DFT results

GaSb3SeTe5 (space group No. 6) | PET-OMat-S+D3(BJ) (machine-learned potential) (remark: without LO-TO splitting) | top zone-centre optical mode: 176 cm⁻¹
EuGe2-type calcium disilicide (space group No. 164) | DFT-PBEsol (remark: without LO-TO splitting) | top zone-centre optical mode: 433 cm⁻¹; vs observed: CaSi2 (layered Zintl phase, R-3m): highest zone-centre phonon 415 cm⁻¹ (powder, Raman spectroscopy)